Computed values

[r2SCAN] Ba₂V₃O₉ (P2₁, #4), selenium-on-oxygen substitution (site 9 of 9), 1 of 18 replaced: lattice constant a = 8.712 Å, lattice constant b = 6.016 Å, lattice constant c = 9.593 Å, mean distance from the doped site to its 2 nearest neighbours = 2.425 Å, change in volume per atom = 8.297 %
[r2SCAN] Zn₂SiO₄-II, carbon-on-oxygen substitution, 1 of 16 replaced: lattice constant a = 7.038 Å, lattice constant c = 6.495 Å, mean distance from the doped site to its nearest neighbour = 1.856 Å, change in volume per atom = 1.505 %
[r2SCAN] Ba3IrC3N3 (P63/m): lattice constant a = 9.267 Å, lattice constant c = 5.793 Å [expt.: a = 9.228, c = 5.788 Å (293 K, neutron powder diffraction)]
[PBEsol] rock-salt HfC (Fm-3m), Al substituting for Hf, 1 in 16: lattice constant a = 4.593 Å, mean distance from the doped site to its 6 nearest neighbours = 2.282 Å, change in volume per atom = -0.915 %
[r2SCAN] HfTiNb₆ (Cmmm, #65), vanadium-on-niobium substitution (next to 2 Hf, 10 Nb and 2 Ti), 1 of 24 replaced: lattice constant a = 6.618 Å, lattice constant b = 9.436 Å, lattice constant c = 4.660 Å, mean distance from the doped site to its 14 nearest neighbours = 3.039 Å, change in volume per atom = -0.644 %
[r2SCAN] La₂RhPtP₂ (P-6m2, #187): lattice constant a = 4.173 Å, lattice constant c = 8.327 Å, density = 8.435 g/cm³, mean distance to the nearest neighbour = 2.656 Å, shortest distance between two atoms = 2.409 Å
[r2SCAN] MgAg₂GeSe₄ (C2, #5): lattice constant a = 8.517 Å, lattice constant b = 11.37 Å, lattice constant c = 6.024 Å, density = 5.059 g/cm³, mean distance to the nearest neighbour = 2.472 Å, mean distance from Ge to its 4 nearest neighbours = 2.379 Å
[r2SCAN] Sc₄HfN₄ (I4/m, #87), tantalum-on-hafnium substitution, 1 of 4 replaced: lattice constant a = 7.137 Å, lattice constant c = 4.512 Å, mean distance from the doped site to its 4 nearest neighbours = 2.204 Å, change in volume per atom = -0.724 %
[r2SCAN] Cd3Hg3S5Se (P1), In substituting for Hg (site 1 of 3), 1 in 9: lattice constant a = 4.223 Å, lattice constant b = 8.437 Å, lattice constant c = 9.405 Å, mean distance from the doped site to its 4 nearest neighbours = 2.500 Å, change in volume per atom = 0.861 %
[PBEsol] HfFeIr2Ni2Ga2 (P-4m2): lattice constant a = 3.962 Å, lattice constant c = 6.844 Å, density = 13.53 g/cm³, mean distance to the nearest neighbour = 2.566 Å, mean distance from Ni to its 13 nearest neighbours = 2.719 Å
[HSE06] BeZn₂Se₂Te (P3m1, #156): lattice constant a = 4.016 Å, lattice constant c = 9.822 Å, density = 5.147 g/cm³, mean distance to the nearest neighbour = 2.381 Å, shortest distance between two atoms = 2.219 Å
[HSE06] Rb₂KTeH (P4/mmm, #123): lattice constant a = 5.589 Å, lattice constant c = 5.463 Å
[r2SCAN] Sn₃Ge₄ (R-3m, #166), aluminum-on-germanium substitution (site 2 of 4), 1 of 24 replaced: lattice constant a = 4.290 Å, lattice constant c = 73.83 Å, mean distance from the doped site to its 4 nearest neighbours = 2.645 Å, change in volume per atom = 0.173 %
[PBEsol] CuSbSnS₄ (Imma, #74): lattice constant a = 7.428 Å, lattice constant b = 7.635 Å, lattice constant c = 10.51 Å
[r2SCAN] NiAuSn₆ (C2/m, #12): lattice constant a = 13.32 Å, lattice constant b = 9.306 Å, lattice constant c = 9.399 Å
[HSE06] Mg₁₅CdGe₈O₃₂ (R-3m, #166): lattice constant a = 11.74 Å, lattice constant c = 14.32 Å
[r2SCAN] TiTa₂NbMo₄ (R-3m, #166): lattice constant a = 4.533 Å, lattice constant c = 22.14 Å
[r2SCAN] IrAl3 (P63/mmc), Ga substituting for Al (11-fold site), 4.17% Ga: lattice constant a = 4.270 Å, lattice constant c = 7.752 Å, mean distance from the doped site to its 11 nearest neighbours = 2.759 Å, change in volume per atom = 0.083 %
[HSE06] barytocalcite BaCaC₂O₆, boron-on-carbon substitution (site 2 of 2), 1 of 8 replaced: lattice constant a = 6.596 Å, lattice constant b = 5.276 Å, lattice constant c = 8.112 Å, mean distance from the doped site to its 3 nearest neighbours = 1.356 Å, change in volume per atom = 0.534 %
[PBEsol] orthorhombic RuB₂: lattice constant a = 2.851 Å, lattice constant b = 4.622 Å, lattice constant c = 4.024 Å, density = 7.682 g/cm³, mean distance to the nearest neighbour = 1.928 Å, mean distance from B to its 3 nearest neighbours = 1.852 Å [expt.: a = 2.865, b = 4.645, c = 4.045 Å (diffraction, on the paper's own axes), density 7.567 g/cm³ (X-ray)]
[r2SCAN] SnSi₄C (Imm2, #44): lattice constant a = 3.667 Å, lattice constant b = 3.778 Å, lattice constant c = 16.04 Å, density = 3.633 g/cm³, mean distance to the nearest neighbour = 2.220 Å, shortest distance between two atoms = 2.060 Å
[r2SCAN] zircon (ZrSiO₄), selenium-on-silicon substitution, 1 of 6 replaced: lattice constant a = 6.629 Å, lattice constant c = 6.058 Å, mean distance from the doped site to its 4 nearest neighbours = 1.817 Å, change in volume per atom = 1.157 %
[r2SCAN+D3(BJ)] In₈Te₃Se₄S (Pm, #6), bismuth-on-tellurium substitution (site 1 of 3), 1 of 6 replaced: lattice constant a = 7.175 Å, lattice constant b = 4.075 Å, lattice constant c = 17.32 Å, change in volume per atom = -0.254 %
[r2SCAN] Mg₃Cd₄Se₂Te₅ (P1, #1), gallium-on-cadmium substitution (site 1 of 4), 1 of 8 replaced: lattice constant a = 4.524 Å, lattice constant b = 7.800 Å, lattice constant c = 13.45 Å, mean distance from the doped site to its 4 nearest neighbours = 2.788 Å, change in volume per atom = -0.095 %
[r2SCAN] HfFeIrGa (F-43m), Co substituting for Ir, 1 in 8: lattice constant a = 6.127 Å, mean distance from the doped site to its 8 nearest neighbours = 2.605 Å, change in volume per atom = -1.074 %
[r2SCAN] Zr₃W₃Al₂C₄ (P-3m1, #164), hafnium-on-tungsten substitution (6-fold site), 1 of 12 replaced: lattice constant a = 3.154 Å, lattice constant c = 19.29 Å, mean distance from the doped site to its 6 nearest neighbours = 2.251 Å, change in volume per atom = 0.833 %
[r2SCAN] TiPt₄ (Imma, #74): lattice constant a = 3.956 Å, lattice constant b = 5.487 Å, lattice constant c = 14.23 Å, density = 17.81 g/cm³, mean distance to the nearest neighbour = 2.678 Å, shortest distance between two atoms = 2.646 Å
[r2SCAN+D3(BJ)] HfSSe (P1, #1), arsenic-on-selenium substitution (site 1 of 5), 1 of 10 replaced: lattice constant a = 3.682 Å, lattice constant b = 6.970 Å, lattice constant c = 14.28 Å, mean distance from the doped site to its 3 nearest neighbours = 2.661 Å, change in volume per atom = -1.383 %
[r2SCAN] Cu₂HgGeS₃Se (Cm, #8), arsenic-on-selenium substitution, 1 of 4 replaced: lattice constant a = 7.904 Å, lattice constant b = 7.854 Å, lattice constant c = 6.613 Å, mean distance from the doped site to its 4 nearest neighbours = 2.400 Å, change in volume per atom = -0.094 %
[r2SCAN] Rb₂ThSnS₄ (P2/m, #10), strontium-on-rubidium substitution (site 2 of 2), 1 of 8 replaced: lattice constant a = 7.401 Å, lattice constant b = 4.213 Å, lattice constant c = 7.816 Å, mean distance from the doped site to its 6 nearest neighbours = 3.214 Å, change in volume per atom = -2.780 %
[r2SCAN] HfWN₂ (P-6, #174), molybdenum-on-tungsten substitution (3-fold site), Mo doping level: 11.1%: lattice constant a = 5.231 Å, lattice constant c = 5.824 Å, mean distance from the doped site to its 3 nearest neighbours = 2.019 Å, change in volume per atom = -0.059 %
[r2SCAN] Cu₂Ni₃Ge₂ (R-3m, #166): lattice constant a = 3.964 Å, lattice constant c = 18.67 Å